r²SCAN+rVV10 run on Na2ZnGe3 in Cm finished: calculated band gap Eg = 0.0 eV
r2SCAN run on Co1 Dy1 Mg1 in Cmcm, No. 63 finished: V/N = 22 Å³/atom
a hybrid's calculation of manganese's light (HSE06 ΔSCF on r²SCAN+U's structure, scaled to measurement) run on ilmenite-type zinc metagermanate finished: luminescence energy of divalent manganese = 1.913 eV
r2SCAN run on CoS2 in Pa-3 finished: largest atomic magnetic moment = 1.05 Bohr magnetons, μ_0M_s = 0.28 T, absolute spin polarisation at the Fermi level = 100 %, energy of the lowest non-ferromagnetic order relative to the ferromagnetic state = 69 meV per magnetic atom [measured: ordered moment = 0.9 μB (pyrite type, for Co, neutron diffraction and NMR), saturation moment per atom = 0.28 μB (bulk, printed per Co atom)]
r2SCAN run on L12 TiPd₃ (110) finished: electron work function = 4.4 eV
r2SCAN run on Ca2MgWO6 in P21/c finished: crystal density = 5.52 g/cm³, energy above the convex hull of competing phases = -22 meV atom⁻¹, cohesion energy = 6.10 eV/atom
band alignment (HSE06, as a correction to r²SCAN) run on Ba3 O9 Ti1 W1 Zn1 (112̄0) in P3m1, No. 156, against: InP (remark: about 1.4 eV more on a face of like energy) finished: HSE06 conduction band offset relative to InP = 1.60 eV
HSE06 run on Sn4Se3S in Pmn21 finished: E_f = -0.4 eV/atom
r2SCAN run on Al5 Cu5 Y2 (001) in Pmmm, No. 47 (remark: on the YAl side of (001), nearest to Al) finished: activation barrier Ea for N₂(ads) dissociation calculated with the r2SCAN functional = 0.48 eV, Ea(N₂(g) dissociative adsorption, r2SCAN) = 0.34 eV, dissociative chemisorption energy of N₂ with fragments on neighbouring sites at the r²SCAN level = -2.21 eV
HSE06 run on As2 Ba2 S5 in Pca2₁, No. 29 finished: calculated band gap Eg = 2.0 eV [measured: band gap = 2.02 eV (powder, diffuse reflectance)]
r2SCAN run on B3 Mn1 Ti1 (010) in Cmcm, No. 63 (remark: on (010), O next to Mn, H to B and Mn) finished: activation barrier Ea for H₂O(ads) dissociation calculated with the r2SCAN functional = 0.76 eV, Ea(H₂O(g) dissociative adsorption, r2SCAN) = 0.27 eV, r²SCAN transition state energy for dissociative chemisorption of H₂O = 0.265 eV
r2SCAN run on Th2Zn17-type Sm₂Fe₁₅Al₂ (remark: 4f moments left out) finished: net magnetization = 1.9 Bohr magnetons per atom
r2SCAN run on Cd1 Ir1 Sc2 in Pmmm, No. 47 finished: crystal density = 8.55 g/cm³, energy above the convex hull of competing phases = 0 meV atom⁻¹, cohesion energy = 4.80 eV/atom, Fermi-level density of states = 0.49 per eV per atom
HSE06+D3 run on Ag1 Cu1 Hg1 Sn1 Te4 in I4̄, No. 82 finished: calculated band gap Eg = 0.4 eV
r2SCAN run on Ti2GaO in P63/mmc, (10-10) surface finished: electron work function = 3.5 eV
r2SCAN run on Pd4Zn in R-3m finished: bulk elastic modulus = 171 GPa